Sc2Se3 (R-3m) by r²SCAN+rVV10 -> volume 24.3 Å³ per atom
1T-HfSe2 (P-3m1), +2.25% shear strain between [11-20] and [0001] by B3PW91 -> calculated smallest direct gap 2.548 eV [measured: unstrained HfSe2 (1T, P-3m1): smallest direct gap = 2.02 eV (reflectivity)]